First-principles data

| Crystal | Space group | System | Method | Result | measured |
|---|---|---|---|---|---|
| orthorhombic Ca3Pd | Cmcm | - | r²SCAN | width of the energy window where the principal components of Re ε differ in sign 0.00 eV; chroma in the L*a*b* color space 15; L* colour parameter 85; a* (CIE 1976 L*a*b*) -3; b* 15; smallest principal value of ħω_p 2.33 eV | - |
| cubic Fe2BeSi | Fm-3m | - | GGA-PBE | V/N 9.8 Å^3/atom | - |
| tetragonal Pb3IBrF4 | I4mm | - | r2SCAN+rVV10 | theoretical VBM–CBM gap 2.93 eV | - |
| hexagonal Y4GaAlSi6 | P-6m2 | - | r²SCAN | crystal density 4.39 g cm⁻³; signed distance to the hull of all other phases (positive above) 61 meV atom⁻¹; atomisation energy per atom 4.85 eV atom⁻¹; total density of states (TDOS) at E_F 0.53 per eV per atom | - |
| monoclinic CsBiP2Se6 | Pc | - | r²SCAN | theoretical direct gap E_g^dir 1.73 eV | - |
| monoclinic mercury(II) tellurite | P2_1 | - | r2SCAN, of the electrons alone, at long wavelengths | optical anisotropy Δn 0.188; refractive index 2.266 | - |
| CaMgN | R3m | - | r²SCAN | net spin moment 0.00 μ_B/atom | - |
| Ti3CAs | Cmcm | - | r2SCAN, from the optical spectrum | intraband plasma frequency 3.05 eV | - |
| BaGaSnH | P3m1 | - | r2SCAN+rVV10 | formation enthalpy -0.61 eV atom⁻¹ | - |
| triclinic Sr(PF6)F | P-1 | - | r²SCAN | crystal density 3.56 g cm⁻³; signed distance to the hull of all other phases (positive above) -24 meV atom⁻¹; atomisation energy per atom 4.59 eV atom⁻¹ | - |
| rhombohedral calcium titanate | R3c | - | r²SCAN | high-frequency dielectric constant 5.23; lowest Γ-point optical vibrational wavenumber 106 cm⁻¹; highest optical phonon frequency for q → 0 including the nonanalytic term 831 cm⁻¹ | CaTiO3 (Pnma): electronic permittivity 6 (300 K) |
| tetragonal Sc2GeS | I4_1/amd | - | r²SCAN | formation enthalpy -1.55 eV atom⁻¹ | - |
| β-oxalic acid | - | - | r2SCAN+D4 | V/N 9.2 Å^3/atom | volume 9.81 Å³/atom (298 K, diffraction) |
| YScTe2 | P-3m1 | - | r2SCAN+rVV10 | crystal density 5.91 g cm⁻³; signed distance to the hull of all other phases (positive above) 13 meV atom⁻¹; atomisation energy per atom 4.85 eV atom⁻¹; total density of states (TDOS) at E_F 0.64 per eV per atom | - |
| tetragonal SrCuPF | P4/nmm | - | r²SCAN | plasma frequency anisotropy ω_p,mid/ω_p,min 14.5 | - |
| hexagonal Lu3NiGa5 | P-62m | - | r²SCAN | V/N 17.9 Å^3/atom | - |
| cubic scandium chromate | P2_13 | - | r2SCAN, of the electrons alone, at long wavelengths | refractive index 1.859; optical anisotropy Δn 0.000 | - |
| orthorhombic Cd2ZnO3 | Cmc2_1 | - | r²SCAN | formation enthalpy -1.33 eV atom⁻¹ | - |
| K3AsSeS3 | R3c | - | r²SCAN | theoretical direct gap E_g^dir 2.20 eV | - |
| glauberite sodium calcium sulfate | - | - | r²SCAN | formation enthalpy -2.16 eV atom⁻¹ | - |
| K2CoTlH6 | Fm-3m | - | r²SCAN | net spin moment 0.00 μ_B/atom | - |
| monoclinic Cs3H(SH)2 | C2/m | gap: HSE06, wavelength: 589, thickness: 500 | r2SCAN+rVV10 | theoretical E_P at the smallest direct gap 1.57 eV | - |
| hexagonal beryllium | P6_3/mmc | - | r²SCAN | V/N 8.2 Å^3/atom | - |
| tetragonal Nb3Au2 | I4/mmm | - | phonons alone in PBEsol, at 300 K | electronic mean free path ℓ at T = 300 K 5.6 nm | - |